First-principles data

Formula  Symmetry  System  Functional  Remark  Highest Γ-point phonon frequency [1/cm]  experiment
GeI₂ (germanium diiodide)  -  2D form  PBE  without LO-TO splitting  178  -
IrO₂ (iridium oxide)  #136  +1.5% biaxial strain in the (110) plane, other dimensions held  MACE-MPA-0 (machine-learned potential)  without LO-TO splitting  631  unstrained IrO2 (rutile, P42/mnm): highest zone-centre phonon = 752 cm⁻¹ (Raman scattering)
In2GaAlSe6  R3  -  MACE-MPA-0 (machine-learned potential)  without LO-TO splitting  241  -
chalcopyrite magnesium silicon nitride  #122  +2.25% biaxial strain in the (001) plane  PBE  without LO-TO splitting  842  unstrained MgSiN2 (wurtzite-derived orthorhombic, Pna21): highest zone-centre phonon = 1026 cm⁻¹ (powder, Raman)
SiTi  #225  -0.5% biaxial strain in the (001) plane  PET-MAD-S 1.6 (machine-learned potential)  without LO-TO splitting  431  -
ordered WSe₁.₅Te₀.₅  #164  -  PBE+D3(BJ)  without LO-TO splitting  300  -
CdMgSSe  #156  -  RPBE+U  without LO-TO splitting  276  -
AlAsIn₂P₂  #8  -  PBEsol  without LO-TO splitting  413  -
ordered Si₀.₅Ge₀.₅  #38  -1.2% biaxial strain in the (100) plane  GFN1-xTB (tight binding)  without LO-TO splitting  426  Si0.5Ge0.5 (diamond-type random alloy, Fd-3m): highest zone-centre phonon = 490 cm⁻¹ (film, 300 K, Raman scattering)
GaIn₃P₂Sb₂  #35  -  PET-OMAD-S (machine-learned potential)  without LO-TO splitting  294  -
Cd₃PbS₃Se  #156  -  PBE  without LO-TO splitting  277  -
InTiCN  P4/mmm  -  SevenNet-0 (machine-learned potential)  doubtful: it relaxed to a cell whose proportions differ from the given one's by over 8%; without LO-TO splitting  598  -
cubic aluminium fluoride  -  -0.75% biaxial strain in the (111) plane  PBEsol  without LO-TO splitting  679  -
ordered Sn₀.₂₅Si₀.₇₅O₂  #115  -  rigid-ion Morse (force field)  without LO-TO splitting  1081  -
CsCl-type RhY  -  -  r²SCAN  without LO-TO splitting  146  -
ordered InP₀.₈Sb₀.₂  #44  -  PET-MAD-S 1.6 (machine-learned potential)  without LO-TO splitting  328  -
HfO₄V  #7  -  SevenNet-0 (machine-learned potential)  without LO-TO splitting  687  -
CuIr  #187  -  PBEsol  without LO-TO splitting  249  -
SnTe  -  sheet  revPBE  without LO-TO splitting  153  -
Mo₂W  #164  +1.2% uniaxial strain along [0001]  PET-OMAD-S (machine-learned potential)  without LO-TO splitting  233  -
GeS (germanium monosulfide)  #160  -  PW91  without LO-TO splitting  203  -
InP (indium phosphide)  -  -3% uniaxial strain along [110], other dimensions held  PET-OMat-S (machine-learned potential)  without LO-TO splitting  297  unstrained InP (zinc blende (B3), F-43m): highest zone-centre phonon = 306.9 cm⁻¹ (confocal micro-Raman)
c-boron nitride  -  -  GFN1-xTB (tight binding)  without LO-TO splitting  1007  highest zone-centre phonon = 1056 cm⁻¹ (zinc blende (cubic), Raman scattering)
Al₂N₄ScY  #10  -  SevenNet-0 (machine-learned potential)  without LO-TO splitting  725  -
C7Si5  C2  -  r²SCAN  without LO-TO splitting  988  -
TlBiSe2  R-3m  on the lattice of TlBiS2  r²SCAN  without LO-TO splitting  161  -
2H-silicon  -  -  CHGNet 0.3.0 (machine-learned potential)  without LO-TO splitting  410  highest zone-centre phonon = 516 cm⁻¹ (4-layer polytype, powder, Raman at room temperature)
ordered Ta₀.₅Nb₀.₅W  #47  -  PET-MAD-S 1.6 (machine-learned potential)  without LO-TO splitting  216  -
I₆Pb₂Sn  #164  +3% biaxial strain in the (0001) plane  LDA  without LO-TO splitting  147  -
Ag₂CoCu  #160  -  EAM (force field)  without LO-TO splitting  252  -
SnGePb6  P-42m  -  PBE  without LO-TO splitting  155  -
beta-lead(II) fluoride  -  -  RPBE  without LO-TO splitting  235  highest zone-centre phonon = 257 cm⁻¹ (300 K, Raman scattering)